## trigonal In3Ga2AlAsN5 (space group #156), external pressure of 2 GPa
PET-OMAD-S+D3(BJ) (machine-learned potential) results
volume: 14.4 Å³/atom

## cubic Li2WO4 (space group #227)
DFT-PBEsol results
volume: 10.8 Å³/atom
experiment: Li2WO4 (C2/c): volume = 10.36 Å³/atom (diffraction)

## rhombohedral Y2ScAlN4 (space group #166), under biaxial strain of +1.5% in the (10-10) plane
PET-OMat-S (machine-learned potential) results
volume: 12.6 Å³/atom

## orthorhombic In2TeS (space group #46), external pressure of 2 GPa
DFT-r2SCAN results
volume: 27.8 Å³/atom

## Fe4Co3Ni (space group Im-3m), +2% uniaxial strain along [111]
PET-OMat-S (machine-learned potential) results
volume: 11.6 Å³/atom

## monoclinic Mg4SSeTe2 (space group #8)
DFT-PBEsol results
volume: 28.5 Å³/atom

## Ti12In2TlSn (space group P-6m2)
MACE-MPA-0 (machine-learned potential) results
volume: 18.1 Å³/atom

## cubic FePtNi6 (space group #225), under biaxial strain of +1% in the (111) plane
EAM (force field) results
volume: 11.2 Å³/atom